{"compound": "Ag2PbGeO4", "space_group": "I222, no. 23", "system": "12 GPa", "method": "HSE", "theoretical Eg (direct) [eV]": 2.639, "direction-averaged hole mass mh (harmonic mean) [m₀]": 0.800}
{"compound": "TlScK2I6", "space_group": "R3, no. 146", "method": "optB86b-vdW", "theoretical Eg (direct) [eV]": 2.276}
{"compound": "indium orthovanadate", "space_group": "I41/a, no. 88", "system": "+3% shear deformation between [100] and [001]", "method": "GLLB-SC", "theoretical Eg (direct) [eV]": 3.463}
{"compound": "Ga2Sc3Na3N6", "space_group": "P-6, no. 174", "system": "under biaxial strain of +1.6% in the (0001) plane", "method": "mBJ", "theoretical Eg (direct) [eV]": 1.003}
{"compound": "PAt3", "space_group": "R-3, no. 148", "method": "HSE06+D3(BJ)", "theoretical Eg (direct) [eV]": 2.231}
{"compound": "dinitrogen oxide", "space_group": "Pnma, no. 62", "system": "2 GPa", "method": "DD-RSH-CAM", "theoretical Eg (direct) [eV]": 10.80}
{"compound": "Cs4Au2PBi", "space_group": "Amm2, no. 38", "method": "HSE", "theoretical Eg (direct) [eV]": 1.506, "arithmetic mean of the Voigt and Reuss shear moduli [GPa]": 4.14, "modulus of elasticity (Hill average) [GPa]": 11.36, "ν (Hill average)": 0.370, "polycrystalline longitudinal sound velocity [km s⁻¹]": 1.837, "isotropic aggregate VS [km s⁻¹]": 0.835}
{"compound": "antifluorite dimagnesium silicide", "system": "uniaxial [111] strain of +1.6%", "experiment": "unstrained Mg2Si (Fm-3m): smallest direct gap 2.17 eV (roughly, at 77 K, by reflectivity)", "method": "GW (G0W0 from PBE)", "theoretical Eg (direct) [eV]": 2.246}
{"compound": "ordered Mg0.5Zn0.5O", "space_group": "I-42d, no. 122", "experiment": "Mg0.5Zn0.5O (alloy, P63mc): band gap 4.5 eV (film)", "method": "r2SCAN-L", "theoretical Eg (direct) [eV]": 2.244}
{"compound": "discandium trisulfide", "space_group": "Fddd, no. 70", "system": "uniaxial [001] strain of -0.8%", "experiment": "unstrained Sc2S3 (Fddd): band gap 2.8 eV", "method": "HSE", "theoretical Eg (direct) [eV]": 1.983, "direction-averaged hole mass mh (harmonic mean) [m₀]": 0.436, "strain energy per atom [meV atom⁻¹]": 0.482, "uniaxial tensile stress (negative in compression) [GPa]": -0.906}
{"compound": "NaAlW2O8", "space_group": "P-3m1", "system": "on the lattice of InAlW2O8", "method": "AM05", "theoretical Eg (direct) [eV]": 4.512}
{"compound": "scandium orthoniobate", "space_group": "Cmmm, no. 65", "system": "uniaxial [100] strain of +1.6%", "experiment": "unstrained ScNbO4 (monoclinic wolframite-type, P2/c): band gap 4.8 eV (powder, UV-vis diffuse reflectance)", "method": "GW (G0W0 from r2SCAN)", "theoretical Eg (direct) [eV]": 3.651}
{"compound": "RhKSe2", "space_group": "R-3m, no. 166", "method": "GGA-PBEsol", "theoretical Eg (direct) [eV]": 0.900}
{"compound": "alpha-quartz GeO2", "space_group": "P3121", "system": "+1.5% uniaxial strain along [1-100], other dimensions held", "experiment": "unstrained GeO2 (hexagonal, quartz type, P3121): band gap 6.6 eV", "method": "ωB97X", "theoretical Eg (direct) [eV]": 10.60}
{"compound": "cubic potassium cadmium trifluoride", "space_group": "Pm-3m, no. 221", "system": "at the lattice parameters of RbCdF3", "method": "HSE", "theoretical Eg (direct) [eV]": 6.718, "median ħω of optical transitions [eV]": 16.09}
{"compound": "In6TeSe2S3", "space_group": "P3m1, no. 156", "system": "uniaxial [11-20] strain of -2%", "method": "revPBE0", "remark": "doubtful", "theoretical Eg (direct) [eV]": 1.261}
{"compound": "Sc4AlN5", "space_group": "I4/m", "method": "r²SCAN", "theoretical Eg (direct) [eV]": 1.544}
{"compound": "Rb4SiO4", "space_group": "P-1", "method": "GLLB-SC", "theoretical Eg (direct) [eV]": 6.806}
{"compound": "Al2Sr2O5", "space_group": "Immm, no. 71", "method": "evGW0@r2SCAN", "theoretical Eg (direct) [eV]": 4.908}
{"compound": "tetragonal barium metatitanate", "system": "+2.4% strain along [110], no Poisson relaxation", "experiment": "unstrained BaTiO3 (P4mm): smallest direct gap 3.05 eV (298 K, optical absorption)", "method": "HSE", "theoretical Eg (direct) [eV]": 3.393}
{"compound": "AlGeTaO6", "space_group": "P42nm, no. 102", "method": "OFR2", "theoretical Eg (direct) [eV]": 2.106}
{"compound": "ZrHf2SeS5", "space_group": "Cm", "method": "HSE", "theoretical Eg (direct) [eV]": 2.298}
{"compound": "HgSb2SeSCl2", "space_group": "Cm, no. 8", "method": "r²SCAN", "theoretical Eg (direct) [eV]": 1.309}
{"compound": "MoBaS4", "space_group": "I41/a, no. 88", "method": "HSE", "theoretical Eg (direct) [eV]": 1.964}
{"compound": "PbGeSi4N8", "space_group": "I-4", "system": "+4.5% shear strain between [100] and [001]", "method": "HSE", "theoretical Eg (direct) [eV]": 3.467, "strain energy per atom [meV atom⁻¹]": 10.96, "shear stress τ [GPa]": 7.164}
{"compound": "strontium hafnium sulfide", "space_group": "Cmcm, no. 63", "method": "M08-SO", "theoretical Eg (direct) [eV]": 3.997}
{"compound": "ordered Hg0.6Zn0.4S", "space_group": "R3m, no. 160", "system": "under biaxial strain of +1% in the (11-20) plane", "method": "HSE", "theoretical Eg (direct) [eV]": 0.944, "strain energy per atom [meV atom⁻¹]": 1.476, "direction-averaged in-plane stress σip (positive for tension) [GPa]": 1.055}
{"compound": "PbFCl-type lanthanum sulfofluoride", "experiment": "optical gap 3.0 eV (tetragonal, PbFCl type, diffuse reflectance)", "method": "evGW0@r2SCAN", "theoretical Eg (direct) [eV]": 3.178, "median ħω of optical transitions [eV]": 8.383}
{"compound": "krypton", "space_group": "Fm-3m, no. 225", "experiment": "Kr (solid, Fm-3m): band gap 11.7 eV (from Wannier series limit, n=2 and 3 lines, optical exciton series)", "method": "HSE12+SOC", "theoretical Eg (direct) [eV]": 8.796, "median ħω of optical transitions [eV]": 14.35}
{"compound": "Fr3YLu2S6", "space_group": "C2/m", "system": "at 4 GPa", "method": "optB88-vdW", "theoretical Eg (direct) [eV]": 2.329}
{"compound": "CH7P7O4", "space_group": "Pc, no. 7", "system": "3 GPa", "method": "r2SCAN+D3(BJ)", "theoretical Eg (direct) [eV]": 1.517}
{"compound": "NbHfSrNaO6", "space_group": "F-43m, no. 216", "method": "HSE", "theoretical Eg (direct) [eV]": 4.008}